First-principles data

Calculations on Ba2Rh2In (C2/c, #15) with r2SCAN yield a cell volume per atom of 27 Å3/atom. Calculations on SrIr3P2 (C2/m, #12) with r2SCAN yield a cell volume per atom of 16 Å3/atom. Calculations on Ba2GaAsTe5 (Cmc21, #36) with HSE06 yield a theoretical bandgap energy of 1.3 eV. With r2SCAN, we obtain for Mn3Pt4Cu (Pmmm, #47) (remark: metallic, and in good metals electrons carry most of the heat) a ratio of bulk modulus to shear modulus of 2.18, a vl of 4.57 km s⁻¹, a transverse sound velocity of 2.44 km s⁻¹, an average sound velocity of 2.72 km s⁻¹, a Debye temp. of 333 K and an amorphous limit of the lattice thermal conductivity of 0.89 W/m·K. With r2SCAN+rVV10, we obtain for AuSb2Te (R-3m, #166) a mean Bader effective charge QB of Au of -0.68 e, a mean Bader effective charge QB of Sb of 0.48 e and a mean Bader effective charge QB of Te of -0.28 e. In experiments on GdRh3B (Pm-3m), the volume is 14.64 Å³/atom (diffraction). With r2SCAN, we obtain for GdRh3B (Pm-3m) a cell volume per atom of 15 Å3/atom. With HSE06, we obtain for CaPdAs (Pnma, #62) a theoretical bandgap energy of 0.5 eV. With r2SCAN+U, we obtain for Ca2HfMoO6 (P21/c, #14) a B0 of 174 GPa.